First-principles data

Within SevenNet-l3i5 (machine-learned potential), L11 NiCu is found to have a volume of 11.2 Å3/atom.
β-LiAsSe2 was studied in PET-OMAD-S (machine-learned potential), where its volume equals 20.9 Å3/atom. In the lab, LiAsSe2 (Cc) shows a volume of 21.74 Å³/atom (100 K, diffraction).
InGaAlP3 (P3m1, #156) was studied in PET-MAD-S 1.6 (machine-learned potential), where its volume equals 22.1 Å3/atom.
Within DFT (PBEsol), hexagonal silver oxide (P-3m1, #164) (uniaxial strain ∥ [11-20]: -2%) is found to have a volume of 13.8 Å3/atom. Experiment gives unstrained Ag2O (Pn-3m) a volume of 17.98 Å³/atom (diffraction).
Within PET-OMAD-S (machine-learned potential), Cd3Zn2S3Se2 (R3m) (-1.5% uniaxial strain along [1-100]) is found to have a volume of 23.6 Å3/atom.
CsCl-type cobalt monosilicide (Pm-3m, #221) was studied in RPBE, where its volume equals 11.0 Å3/atom.
ZrHf2O6 (C222, #21) (under an applied pressure of 1.5 GPa) was studied in PET-OMat-S+D3(BJ) (machine-learned potential), where its volume equals 24.3 Å3/atom.
NbWMoSi6 (Fmm2, #42) was studied in DFT (PBEsol), where its volume equals 13.7 Å3/atom.
Within SevenNet-0 (machine-learned potential), HfZrGe2O8 (Pm, #6) is found to have a volume of 11.7 Å3/atom.
InScS3 (P63/mmc, #194) was studied in DFT-LDA, where its volume equals 22.1 Å3/atom.
Cd2TeSe (P-4m2, #115) ((110)-plane biaxial strain: -3.6%) was studied in r2SCAN meta-GGA, where its volume equals 31.1 Å3/atom.
Within DFT (PBE), Ag5CuSn2 (Pmm2) (-1% biaxial strain in the (010) plane) is found to have a volume of 18.5 Å3/atom.
SnGe2SiO8 (Pmmm, #47) was studied in DFT (PBEsol), where its volume equals 9.8 Å3/atom.
Within PET-MAD-S 1.6 (machine-learned potential), Ba2CaWO6 (barium calcium tungstate) (Fm-3m, #225) ((001)-plane biaxial strain: +1.6%) is found to have a volume of 15.2 Å3/atom. As measured, unstrained Ba2CaWO6 (I4/m) has a volume of 14.81 Å³/atom (diffraction).
LaOCl (lanthanum oxychloride) (P4/nmm, #129) was studied in DFT-LDA, where its volume equals 18.3 Å3/atom. Experiment gives it a volume of 19.46 Å³/atom (diffraction).
Within DFT (PBEsol), LaScHf2O7 (C2, #5) (C2 chemical order, 100% hetero-pairs) is found to have a volume of 15.5 Å3/atom.